GaAlN2 (space group Pm, No. 6); DFT-PBEsol; relative energy vs. the P2/m polymorph -2.82 meV/atom
γ-copper(I) iodide; DFT (LDA); average electron effective mass 0.13 m_e [measured: electron mass 0.33 m_e (weighted average over directions)]
spinel tin nitride; PBEsol+D3 (remark: doubtful: it includes the strain energy of another functional's geometry); formation energy -0.09 eV/atom
RbZn4As3 (space group P4/mmm, No. 123), +0.8% uniaxial deformation along [110]; CHGNet 0.3.0+D3(BJ) (machine-learned potential); total energy per atom referenced to zero strain 0.106 meV/atom; uniaxial normal stress (compression negative) 0.168 GPa
CdS (cadmium sulfide) (space group P63mc, No. 186), -1.5% uniaxial deformation along [0001]; DFT-PBEsol; volume 24.5 Å^3/atom [measured: unstrained CdS (F-43m): volume 24.81 Å³/atom (diffraction)]
Ge7Si (space group P3m1, No. 156); DFT (r2SCAN); volume 22.4 Å^3/atom
Tm2Mn2Ge3Si (space group Immm); DFT-PBE; volume 18.1 Å^3/atom
NiCu (space group P-6m2, No. 187); DFT-PBEsol; volume 10.8 Å^3/atom
monoclinic InGaO3 (space group C2/m), -1.5% biaxial strain in the (001) plane; DFT-PBEsol; first-shell O bond distance (max.) 1.868 Å; out-of-plane strain ε⊥ for the (001) orientation 1.131 %
NiFe (space group R-3m), -0.8% biaxial strain in the (0001) plane; DFT-PBE; out-of-plane strain ε⊥ for the (0001) orientation 0.415 %
AlGe2TaO6 (space group Fm-3m, No. 225), under an applied pressure of 2 GPa; DFT-PBE; calculated VBM–CBM gap 2.05 eV
Ta3Zn (space group Pmm2); MACE-MPA-0 (machine-learned potential); volume 17.3 Å^3/atom